Computed values

With PET-OMat-S (machine-learned potential), we obtain for ZrCrN2 (P4/mmm) (remark: without LO-TO splitting) a highest zone-center phonon frequency of 527 cm-1.
With PET-MAD-S 1.6 (machine-learned potential), we obtain for Na₂AlBC₂ (P-6m2, #187) (P = 6 GPa) (remark: without LO-TO splitting) a highest zone-center phonon frequency of 1037 cm-1.
Calculations on Ga3PAsSb (P3m1) with SevenNet-l3i5 (machine-learned potential) (remark: without LO-TO splitting) yield a highest zone-center phonon frequency of 318 cm-1.
With PET-OMAD-S (machine-learned potential), we obtain for ordered Na₀.₅Li₀.₅CoO₂ (Pmm2, #25) (remark: without LO-TO splitting) a highest zone-center phonon frequency of 639 cm-1.
Calculations on zinc-blende GaBi (P = 4 GPa) with DFT (PBE) (remark: without LO-TO splitting) yield a highest zone-center phonon frequency of 192 cm-1.
Calculations on cubic perovskite SrHfO₃ (P = 5 GPa) with DFT (PBE) (remark: without LO-TO splitting) yield a highest zone-center phonon frequency of 600 cm-1.
Calculations on ZnSiN₂ (R3m, #160) (biaxial ε∥ = +1%, (0001) plane) with MACE-MPA-0 (machine-learned potential) (remark: without LO-TO splitting) yield a highest zone-center phonon frequency of 956 cm-1.
With DFT (PBE), we obtain for RhNi₂Al₃ (P-3m1, #164) (remark: without LO-TO splitting) a highest zone-center phonon frequency of 338 cm-1.
Calculations on InGaAsSb (P3m1) with DFT (PBEsol) (remark: without LO-TO splitting) yield a highest zone-center phonon frequency of 237 cm-1.
With PET-MAD-S 1.6+D3(BJ) (machine-learned potential), we obtain for ZnSnO₃ (R3m, #160) (biaxial ε∥ = +2.4%, (0001) plane) (remark: without LO-TO splitting) a highest zone-center phonon frequency of 578 cm-1.
Calculations on CuO (P4₂/mmc, #131) (uniaxial [001] strain of +2.4%, laterally clamped) with DFT (PBE) (remark: without LO-TO splitting) yield a highest zone-center phonon frequency of 481 cm-1. In the lab, unstrained CuO (monoclinic (tenorite), C2/c) shows a highest zone-centre phonon of 625 cm⁻¹ (powder, 300 K, Raman spectroscopy).
Calculations on NiSi₃P₄ (I-42m, #121) (P = 4 GPa) with MACE-MPA-0 (machine-learned potential) (remark: without LO-TO splitting) yield a highest zone-center phonon frequency of 430 cm-1.
With DFT (PBE), we obtain for GeSi₂N₄ (R3m, #160) (+3% uniaxial strain parallel to [0001]) (remark: without LO-TO splitting) a highest zone-center phonon frequency of 883 cm-1.
With PET-OMat-S (machine-learned potential), we obtain for ordered Sn₁.₅Ge₀.₅C (P3m1, #156) (remark: without LO-TO splitting) a highest zone-center phonon frequency of 614 cm-1.
Calculations on Ag₁₂Sn₃Sb (Pmm2, #25) with MACE-MPA-0 (machine-learned potential) (remark: without LO-TO splitting) yield a highest zone-center phonon frequency of 130 cm-1.
With SevenNet-0 (machine-learned potential), we obtain for Fe₃Al (Fm-3m, #225) (remark: without LO-TO splitting) a highest zone-center phonon frequency of 335 cm-1.
Calculations on Ga₆PAs₂Sb₃ (P3m1, #156) with PET-OMat-S (machine-learned potential) (remark: without LO-TO splitting) yield a highest zone-center phonon frequency of 331 cm-1.
With DFT (PBE), we obtain for ordered GeS₀.₅Te₀.₅ (P4/mmm, #123) (remark: without LO-TO splitting) a highest zone-center phonon frequency of 106 cm-1.
Calculations on an atomically thin sheet of ordered Sn₀.₅Ge₀.₅Se₂ (under an in-plane biaxial strain of +1.2%) with DFT (PBEsol) (remark: without LO-TO splitting) yield a highest zone-center phonon frequency of 278 cm-1.
Calculations on AuAgSn3 (C2) with WC (remark: without LO-TO splitting) yield a highest zone-center phonon frequency of 167 cm-1.
Calculations on Co₂PtNiSi₄ (Pm, #6) with MACE-MPA-0 (machine-learned potential) (remark: without LO-TO splitting) yield a highest zone-center phonon frequency of 391 cm-1.
With PET-OMat-S (machine-learned potential), we obtain for Sc₂B₂SbP₃ (Fmm2, #42) (remark: without LO-TO splitting) a highest zone-center phonon frequency of 688 cm-1.
With MACE-MPA-0 (machine-learned potential), we obtain for TaSi₄C₅ (Imm2, #44) (remark: without LO-TO splitting) a highest zone-center phonon frequency of 709 cm-1.
With WC, we obtain for CaCdPF (P4/nmm, #129) (remark: without LO-TO splitting) a highest zone-center phonon frequency of 327 cm-1.